r²SCAN+SOC predicts that S_P (site 1 of 2) in SrP (P-62m, No. 189) (1 out of 18) has a calculated widest band gap in the vicinity of the Fermi level of 0.585 eV and a calculated E_gap (HOMO-LUMO) of 0.000 eV.
hybrid DFT (HSE06) gives HgCdMg2Se4 (I-42m, No. 121) a calculated widest band gap in the vicinity of the Fermi level of 1.942 eV and a calculated E_gap (HOMO-LUMO) of 1.942 eV.
HSEsol gives Al_In in Ga3InBP5 (R3m, No. 160) (1 out of 7) a calculated widest band gap in the vicinity of the Fermi level of 1.026 eV and a calculated E_gap (HOMO-LUMO) of 1.026 eV.
HISS gives Li_Sn in 2H-SnS2 (dopant: Li, 16.7%) a calculated widest band gap in the vicinity of the Fermi level of 0.657 eV, a total spin moment ms of the cell of 3 μ_B and a largest local spin magnetic moment μ_spin of 0.405 μ_B. Experiment gives undoped SnS2 (2H polytype, hexagonal layered, P-3m1) a band gap of 2.48 eV (single crystal, 0 K, FTIR optical absorption).
hybrid DFT (HSE06) gives v_I^{×} in VCsI3 (P63/mmc, No. 194) (30-atom supercell) (remark: not the ground state) a calculated widest band gap in the vicinity of the Fermi level of 1.820 eV, a calculated E_gap (HOMO-LUMO) of 1.820 eV, a total spin moment ms of the cell of 19 μ_B and a largest local spin magnetic moment μ_spin of 3.026 μ_B.
DFT (LDA) predicts that Se_Cl in BaO6Cl2 (Fdd2, No. 43) (1 out of 8) has a calculated widest band gap in the vicinity of the Fermi level of 4.621 eV and a calculated E_gap (HOMO-LUMO) of 0.560 eV.
r²SCAN+rVV10 predicts that O_S in HfCuNS (R-3m, No. 166) (1 out of 8) has a calculated widest band gap in the vicinity of the Fermi level of 0.993 eV and a calculated E_gap (HOMO-LUMO) of 0.993 eV.
DFT (LDA) predicts that F_i^{×} in ZnCdGeO4 (Cm, No. 8) (28-atom supercell) has a calculated widest band gap in the vicinity of the Fermi level of 0.929 eV and a calculated E_gap (HOMO-LUMO) of 0.000 eV.